DFT results

trigonal LiMgAlH6 [P321]; r²SCAN; energy required to liberate one H2 molecule 0.34 eV per molecule; first-stage gravimetric H2 release capacity 3.14 %
tetragonal SrIr4B4(110) surface [P42/n]; r²SCAN; workfunction 2.59 eV
cubic SrVO3; r²SCAN; shear modulus 114 GPa; modulus of elasticity 288 GPa; vs observed: shear modulus 90 GPa, Young's modulus 224 GPa
Sr5Bi2Se2S6 [P-3m1]; r2SCAN+rVV10; incompressibility 44 GPa
tetragonal MnFe3Al4 [P4/mmm]; r2SCAN with spin-orbit coupling in second variation; orbital magnetic moment of the most magnetic atom (r2SCAN) 0.006 μ_B
inverse spinel MgGa2O4 [Imma]; r2SCAN+U; volume per atom 10.1 Å3/atom
FeVSbO6 [P42nm]; G₀W₀@r2SCAN; minimum direct quasiparticle gap within a single spin channel (G_0W_0, r²SCAN starting point) 1.66 eV; spin splitting of the conduction band edge (r2SCAN+G0W0) 0.00 eV; r2SCAN+G0W0 band gap 1.66 eV; energy separation between the spin-up and spin-down valence band maxima in single-shot GW starting from r2SCAN 0.00 eV
cubic Cu2ZrSn [Fm-3m]; r²SCAN; volume per atom 16.4 Å3/atom
cubic Mg6Ni16As7 [Fm-3m]; PBEsol+DMFT at 600 K with a fixed double counting, paramagnetic; band gap of the paramagnetic state from DMFT 0.0 eV; DMFT quasiparticle mass enhancement m*/m_b 1.29; Sommerfeld constant per formula unit calculated within DMFT 30.2 mJ/(mol K²); max. local √⟨m_z²⟩ (DMFT) 0.95 μ_B; largest screened local moment along one axis from paramagnetic DMFT 0.06 μ_B
MnP-type RhSi; r2SCAN+rVV10; total magnetic moment per atom 0.00 μB/atom
tetragonal WSi2 [I4/mmm]; r²SCAN; incompressibility 235 GPa; vs observed: bulk modulus 222 GPa
triclinic LiH3As2O7 [P-1]; r²SCAN; calculated energy band gap 4.40 eV
MgSb2O6 [P42/mnm]; HSE06; calculated energy band gap 3.20 eV; vs observed: optical gap 4.05 eV (the middle of three measurements from 3.86 to 4.3 eV, at an unstated temperature)
orthorhombic Ti3Al5(010) surface [Pmmm]; r²SCAN; surface energy per unit area 2.07 J/m²
orthorhombic Ba(H2Se)(SeH)2 [Pmc21]; r2SCAN+rVV10; total magnetic moment per atom 0.00 μB/atom
cubic MgAl2S4 [Fd-3m]; r²SCAN; total magnetic moment per atom 0.00 μB/atom